DFT results

With r²SCAN, we obtain for Cr₃MnAl₂ (#99) a volume of 13.7 A^3/atom.

Calculations on MgGa₂Te₄ (#82) with r2SCANh yield a volume of 32.5 A^3/atom.

Calculations on Ga₂SiO₃ (#62) with r²SCAN yield a volume of 16.1 A^3/atom.

Calculations on Li3BaHoO4 (P21/m) with r²SCAN yield a volume of 12.4 A^3/atom.

Calculations on Zn2AuSbO6 (Cccm) with r2SCAN+rVV10 yield a volume of 11.7 A^3/atom.

With r²SCAN, we obtain for SrMoFe (#74) a volume of 20.6 A^3/atom.

Calculations on Ge₂IrO₆ (#60) with r²SCAN yield a volume of 9.7 A^3/atom.

With r2SCAN+U+rVV10, we obtain for TiCO₃ (#1) a volume of 11.2 A^3/atom.

Calculations on MnCo3Ga4 (I4/mmm) with r²SCAN yield a volume of 12.3 A^3/atom.

Calculations on ZrTaN₃ (#63) with r²SCAN yield a volume of 11.2 A^3/atom.

Calculations on Cs₈Na₂Pb₂(N₃)S₆ (#2) with r²SCAN yield a volume of 35.5 A^3/atom.

Calculations on TeSe2 (C2) with r2SCAN+D4 yield a volume of 29.5 A^3/atom.

With r2SCAN+U, we obtain for MgNiZrO4 (P2/c) a volume of 10.7 A^3/atom.

With r²SCAN, we obtain for SrTa3Au (Pmma) a volume of 23.8 A^3/atom.

With r²SCAN, we obtain for PtAl₄Ge₅ (#2) a volume of 20.4 A^3/atom.

Calculations on MgGe₂Se₅ (#17) with r2SCAN+rVV10 yield a volume of 26.9 A^3/atom.

Calculations on TiFeIrSi (#216) with r²SCAN yield a volume of 13.0 A^3/atom.

With r²SCAN, we obtain for CrIr (#123) a volume of 13.6 A^3/atom.

Calculations on NiSc₂Se₅ (#8) with r2SCAN+rVV10 yield a volume of 21.5 A^3/atom.

With r²SCAN, we obtain for La5YGe4 (R-3) a volume of 29.8 A^3/atom.

With r²SCAN, we obtain for V₁₄Mo₃₁N₄₈ (#162) a volume of 9.7 A^3/atom.

Calculations on TmMnB₄ (#55) with r²SCAN yield a volume of 9.4 A^3/atom.

Calculations on Cu2RhTiO6 (Ibca) with r²SCAN yield a volume of 10.4 A^3/atom.

Calculations on Si with HSE yield a volume of 20.1 A^3/atom. When it is measured, the volume is 20.02 Å³/atom (diffraction).